Calculated properties

[WC] zirconium titanium chromium nitride Zr2Ti2CrN5 in Immm: density of states within about 0.2 eV of the Fermi energy = 0.393 states/eV per atom, spin polarization near the Fermi level = 3.33 %, largest atomic spin magnetic moment = 2.395 Bohr magnetons
[DFT-LDA] BaPd2As2 in P4/mmm: density of states within about 0.2 eV of the Fermi energy = 0.410 states/eV per atom
[DFT-LDA] Cd4SiS6 in Cc: calculated minimum vertical band gap = 1.316 eV; vs observed: band gap 2.75 eV (monoclinic)
[DFT (PBE)] Hf4Zr3C3N4 in I4mm, uniaxial strain ∥ [100]: +1%: density of states within about 0.4 eV of the Fermi energy = 0.239 states/eV per atom, energy difference ΔE with respect to the unstrained lattice = 1.480 meV atom⁻¹, uniaxial normal stress (compression negative) = 4.084 GPa
[DFT (PBEsol)] zinc molybdenum tungsten nitride Zn6MoWN8 in Pm, biaxially strained by +0.5% in the (010) plane: cell volume per atom = 12.1 Å^3/atom
[vdW-DF-cx] niobium sulfide Nb2S5 in I4/mmm: cell volume per atom = 33.8 Å^3/atom
[DFT (PBEsol)] InGa3N4 in P3m1, -2% uniaxial strain along [0001]: lattice parameter a = 3.279 Å, c-axis length = 10.49 Å, ρ_calc = 6.459 g/cc, mean distance to the closest neighbouring atom = 1.950 Å, shortest bond length from In to its first coordination sphere = 2.066 Å, longest In–neighbour distance in the first coordination sphere = 2.146 Å
[DFT (PBE)] MnZnOS in P3m1: E_form = -0.97 eV atom⁻¹
[PET-OMat-S (machine-learned potential)] gallium aluminum nitride GaAl5N6 in P-6m2: modulus of rigidity (Hill average) = 108.8 GPa, Hill-averaged Young's modulus = 273.3 GPa, elastic modulus C11 = 343.4 GPa, elastic modulus C12 = 176.6 GPa, elastic modulus C13 = 123.0 GPa, elastic modulus C33 = 217.1 GPa
[DFT (PBEsol)] cadmium zinc bromide CdZnBr4, nanosheet: electron affinity χ = 3.97 eV
[HSE06@PBE] alpha-quartz SiO2 in P3_221, (0001)-plane biaxial strain: -1.5%, cell clamped out of plane: calculated band gap = 7.61 eV; vs observed: unstrained SiO2 (quartz, P3121): band gap 9.0 eV (approximate)
[PBE+D3] Sn3N4 in P31c (remark: doubtful): direction-averaged hole mass mh (harmonic mean) = 1.496 m0
[PBE0@PBE] gallium aluminum nitride Ga2AlN3 in Cm, biaxially strained by +0.75% in the (001) plane: calculated band gap = 4.27 eV; vs observed: Ga2AlN3 (alloy, P63mc): band gap 4.09 eV (film, photoluminescence peak)
[DFT (PBEsol)] Ga6AlAs6Sb in Cm, biaxially strained by +1.6% in the (001) plane: longest Ga–neighbour distance in the first coordination sphere = 2.638 Å, εzz (z normal to the (001) plane) = -1.215 %
[GFN1-xTB (tight binding)] gallium aluminum nitride Ga3AlN4 in Cm, biaxially strained by +1% in the (100) plane: energy difference ΔE with respect to the unstrained lattice = 1.684 meV atom⁻¹, ⟨σ∥⟩ (tension positive) = 2.066 GPa
[r2SCAN meta-GGA] hafnium zirconium oxide Hf3ZrO8 in P-42m, biaxially strained by -1.2% in the (001) plane: cell volume per atom = 10.8 Å^3/atom